DFT results

When CaCoGe (space group P4/nmm) (pressure: 6 GPa) is calculated with HISS, the C33 is 138.6 GPa, the C44 is 46.13 GPa, the Poisson's ratio νH in the Hill approximation is 0.241, the aggregate compressional wave velocity VP is 5.796 km/s, the transverse elastic wave velocity in the polycrystal is 3.384 km/s and the ΘD (elastic) is 432.2 K.

When CoPtRu2Al4 (space group P4mm) is calculated with r2SCAN meta-GGA, the C33 is 366.0 GPa, the C44 is 118.9 GPa, the Poisson's ratio νH in the Hill approximation is 0.279, the aggregate compressional wave velocity VP is 6.273 km/s, the transverse elastic wave velocity in the polycrystal is 3.475 km/s and the ΘD (elastic) is 489.5 K.

We ran GGA-PBEsol on Ba6NiZn (space group P-31c) and found that its C33 is 23.32 GPa, its C44 is 6.64 GPa, its Poisson's ratio νH in the Hill approximation is 0.263, its aggregate compressional wave velocity VP is 2.240 km/s, its transverse elastic wave velocity in the polycrystal is 1.271 km/s and its ΘD (elastic) is 116.2 K.

When Mo4IrRhCu2 (space group P4/mmm) is calculated with r2SCAN meta-GGA, the C33 is 384.3 GPa, the C44 is 105.2 GPa and the Poisson's ratio νH in the Hill approximation is 0.386.

When MoW3S7Te (space group P3m1) is calculated with rVV10, the C33 is 57.61 GPa, the C44 is 14.28 GPa and the Poisson's ratio νH in the Hill approximation is 0.234.

We ran GGA-PBEsol on MoZn5 (space group P-62m) and found that its C33 is 232.7 GPa, its C44 is 69.89 GPa, its Poisson's ratio νH in the Hill approximation is 0.331, its aggregate compressional wave velocity VP is 4.734 km/s, its transverse elastic wave velocity in the polycrystal is 2.382 km/s and its ΘD (elastic) is 329.8 K.

We ran rev-vdW-DF2 on ScSCl (space group R3m) and found that its C33 is 22.89 GPa, its C44 is 4.32 GPa and its Poisson's ratio νH in the Hill approximation is 0.345.

When A-type Y2O3 (space group P-3m1) is calculated with LDA+SOC, the C33 is 192.7 GPa, the C44 is 95.36 GPa, the Poisson's ratio νH in the Hill approximation is 0.341, the aggregate compressional wave velocity VP is 6.426 km/s, the transverse elastic wave velocity in the polycrystal is 3.160 km/s and the ΘD (elastic) is 450.6 K. Measurements on Y2O3 (Ia-3) find a Poisson's ratio of 0.299 (polycrystal, 99.7% dense, ultrasonic). Measurements on Y2O3 (bixbyite, Ia-3) find a Debye temperature of 460 K. Measurements on Y2O3 (cubic, Ia-3) find a longitudinal speed of sound of 6.66 km/s (polycrystal, 298 K, resonance) and a transverse speed of sound of 3.609 km/s (polycrystal, 298 K, resonance).